Experiment gives unstrained Al2MgO4 (Fd-3m) a volume of 9.45 Å³/atom (diffraction). When Al₂MgO₄ in Cmcm (under biaxial strain of +1.2% in the (001) plane) is calculated with PBEsol, the mean atomic volume is 8.8 Å3/atom.